Calculated properties

Cd4 S3 Se1 (P3m1)
functional: PET-OMAD-S+D3(BJ) (machine-learned potential)
G_H: 14.54 GPa
Young's modulus (Voigt–Reuss–Hill average): 40.49 GPa
elastic stiffness coefficient c11: 83.69 GPa
elastic stiffness coefficient c12: 56.41 GPa
elastic stiffness coefficient c13: 47.17 GPa
elastic stiffness coefficient c33: 94.83 GPa

C1 N4 Ti4 V1 (Immm)
functional: GFN1-xTB (tight binding)
G_H: 113.3 GPa
Young's modulus (Voigt–Reuss–Hill average): 295.3 GPa
Hill-averaged Poisson ratio: 0.303
polycrystalline longitudinal sound velocity: 8.235 km s⁻¹
speed of sound (shear waves, polycrystal): 4.381 km s⁻¹
Debye temperature from elastic constants: 707.8 K

copper indium gallium oxide (Cu2InGaO4) (P-3m1)
functional: WC
G_H: 38.50 GPa
Young's modulus (Voigt–Reuss–Hill average): 106.1 GPa
elastic stiffness coefficient c11: 188.0 GPa
elastic stiffness coefficient c12: 87.22 GPa
elastic stiffness coefficient c13: 110.1 GPa

Ge1 O8 Si1 Sn2 (C2)
functional: MACE-MPA-0+D3(BJ) (machine-learned potential)
G_H: 13.88 GPa
Young's modulus (Voigt–Reuss–Hill average): 29.61 GPa
Hill-averaged Poisson ratio: 0.067
polycrystalline longitudinal sound velocity: 2.738 km s⁻¹
speed of sound (shear waves, polycrystal): 1.866 km s⁻¹
Debye temperature from elastic constants: 239.4 K

CSi9 (Imm2)
functional: PET-OMAD-S (machine-learned potential)
G_H: 59.67 GPa
Young's modulus (Voigt–Reuss–Hill average): 149.1 GPa
Hill-averaged Poisson ratio: 0.250
empirical-model Hv: 9.010 GPa
polycrystalline longitudinal sound velocity: 8.472 km s⁻¹
speed of sound (shear waves, polycrystal): 4.893 km s⁻¹

hexagonal diamond Si (P6_3/mmc)
functional: vdW-DF-cx
G_H: 57.59 GPa
Young's modulus (Voigt–Reuss–Hill average): 142.1 GPa
elastic stiffness coefficient c11: 175.5 GPa
elastic stiffness coefficient c12: 51.65 GPa
elastic stiffness coefficient c13: 35.16 GPa
experiment: Si (Fd-3m): shear modulus = 67 GPa (polycrystal, 298 K), Young's modulus = 160 GPa (298 K)

In2 N1 P1 (P-4m2)
functional: LDA
G_H: 37.44 GPa
Young's modulus (Voigt–Reuss–Hill average): 99.70 GPa
elastic stiffness coefficient c11: 160.9 GPa
elastic stiffness coefficient c12: 61.59 GPa
elastic stiffness coefficient c13: 82.57 GPa
elastic stiffness coefficient c33: 115.7 GPa

Fe2Co3Ni3 (P-4m2)
functional: EAM (force field)
G_H: 60.30 GPa
Young's modulus (Voigt–Reuss–Hill average): 160.7 GPa
elastic stiffness coefficient c11: 193.3 GPa
elastic stiffness coefficient c12: 143.7 GPa
elastic stiffness coefficient c13: 143.1 GPa
elastic stiffness coefficient c33: 192.9 GPa

barium strontium hafnium oxide (BaSrHf2O6) (P4/mmm), lattice parameters set to BaSrTi2O6 values
functional: GGA-PBE
G_H: 137.4 GPa
Young's modulus (Voigt–Reuss–Hill average): 356.2 GPa
elastic stiffness coefficient c11: 597.9 GPa
elastic stiffness coefficient c12: 138.5 GPa
elastic stiffness coefficient c13: 136.8 GPa

lanthanum yttrium nickel oxide (LaYNi2O6) (P4/mmm)
functional: SevenNet-0 (machine-learned potential)
G_H: 77.91 GPa
Young's modulus (Voigt–Reuss–Hill average): 201.3 GPa
elastic stiffness coefficient c11: 317.3 GPa
elastic stiffness coefficient c12: 81.78 GPa
elastic stiffness coefficient c13: 84.47 GPa
elastic stiffness coefficient c33: 316.7 GPa

Cd4 Se3 Te1 (Pmm2)
functional: LDA
G_H: 16.07 GPa
Young's modulus (Voigt–Reuss–Hill average): 43.77 GPa
Hill-averaged Poisson ratio: 0.362
polycrystalline longitudinal sound velocity: 3.570 km s⁻¹
speed of sound (shear waves, polycrystal): 1.659 km s⁻¹

titanium vanadium germanide (TiVGe2) (Pmm2)
functional: SevenNet-0 (machine-learned potential)
remark: doubtful: it relaxed to a cell whose proportions differ from the given one's by over 8%
G_H: 29.13 GPa
Young's modulus (Voigt–Reuss–Hill average): 80.70 GPa
Hill-averaged Poisson ratio: 0.385
polycrystalline longitudinal sound velocity: 4.938 km s⁻¹
speed of sound (shear waves, polycrystal): 2.133 km s⁻¹
Debye temperature from elastic constants: 285.8 K

In3AlPSb3 (R3m)
functional: PET-OMat-S (machine-learned potential)
G_H: 10.95 GPa
Young's modulus (Voigt–Reuss–Hill average): 30.71 GPa
elastic stiffness coefficient c11: 74.94 GPa
elastic stiffness coefficient c12: 49.09 GPa
elastic stiffness coefficient c13: 39.18 GPa
elastic stiffness coefficient c33: 68.04 GPa

cadmium zinc telluride (Cd4ZnTe5) (Cm)
functional: Stillinger-Weber (force field)
G_H: 20.06 GPa
Young's modulus (Voigt–Reuss–Hill average): 52.34 GPa

Cd1 Hg1 S1 Se1 (P3m1)
functional: Stillinger-Weber (force field)
G_H: 27.85 GPa
Young's modulus (Voigt–Reuss–Hill average): 72.25 GPa
elastic stiffness coefficient c11: 99.76 GPa
elastic stiffness coefficient c12: 42.67 GPa
elastic stiffness coefficient c13: 36.98 GPa
elastic stiffness coefficient c33: 101.1 GPa

Ge
functional: r²SCAN
G_H: 54.48 GPa
Young's modulus (Voigt–Reuss–Hill average): 130.6 GPa
ΔE relative to Pm-3m: -355.6 meV/atom
Hill-averaged Poisson ratio: 0.199
empirical-model Hv: 8.227 GPa
experiment: shear modulus = 55 GPa (polycrystal, 298 K), Young's modulus = 128 GPa, Poisson's ratio = 0.28, Knoop hardness = 7.65 GPa

hafnium titanium boride (Hf3TiB4) (Cmmm)
functional: MACE-MPA-0 (machine-learned potential)
G_H: 91.60 GPa
Young's modulus (Voigt–Reuss–Hill average): 235.6 GPa
Hill-averaged Poisson ratio: 0.286
polycrystalline longitudinal sound velocity: 5.670 km s⁻¹
speed of sound (shear waves, polycrystal): 3.105 km s⁻¹
Debye temperature from elastic constants: 430.9 K

CrZn3As2Cl2 (Cmm2)
functional: MACE-MPA-0 (machine-learned potential)
G_H: 19.26 GPa
Young's modulus (Voigt–Reuss–Hill average): 49.37 GPa
Hill-averaged Poisson ratio: 0.282
polycrystalline longitudinal sound velocity: 3.725 km s⁻¹
speed of sound (shear waves, polycrystal): 2.052 km s⁻¹
Debye temperature from elastic constants: 245.7 K

magnesium zinc oxide (Mg3ZnO4) (Pm-3m)
functional: RPBE
G_H: 105.4 GPa
Young's modulus (Voigt–Reuss–Hill average): 254.2 GPa
ΔE relative to Cmmm: -0.95 meV/atom

magnesium mercury selenide (MgHgSe2) (P3m1)
functional: r2SCAN+D4
G_H: 14.73 GPa
Young's modulus (Voigt–Reuss–Hill average): 40.32 GPa
elastic stiffness coefficient c11: 72.56 GPa
elastic stiffness coefficient c12: 44.61 GPa
elastic stiffness coefficient c13: 35.91 GPa

Ge1 Mg2 O6 Si1 (R3)
functional: rigid-ion Morse (force field)
G_H: 88.37 GPa
Young's modulus (Voigt–Reuss–Hill average): 230.2 GPa
elastic stiffness coefficient c11: 382.4 GPa
elastic stiffness coefficient c12: 158.6 GPa
elastic stiffness coefficient c13: 88.76 GPa
elastic stiffness coefficient c33: 327.3 GPa

cadmium indium gallium oxide (Cd2InGaO5) (P6_3/mmc)
functional: SevenNet-l3i5 (machine-learned potential)
G_H: 29.38 GPa
Young's modulus (Voigt–Reuss–Hill average): 81.96 GPa
elastic stiffness coefficient c11: 163.7 GPa
elastic stiffness coefficient c12: 105.4 GPa
elastic stiffness coefficient c13: 105.3 GPa
elastic stiffness coefficient c33: 223.1 GPa

magnesium zinc oxide (MgZnO2) (P3m1)
functional: LDA
G_H: 41.29 GPa
Young's modulus (Voigt–Reuss–Hill average): 113.0 GPa
ΔE relative to Pmn21: -0.77 meV/atom

Li2 O6 Sb1 Ta1 (R3)
functional: PET-OMat-S+D3(BJ) (machine-learned potential)
G_H: 108.9 GPa
Young's modulus (Voigt–Reuss–Hill average): 261.8 GPa
elastic stiffness coefficient c11: 267.9 GPa
elastic stiffness coefficient c12: 50.46 GPa
elastic stiffness coefficient c13: 99.74 GPa
elastic stiffness coefficient c33: 292.6 GPa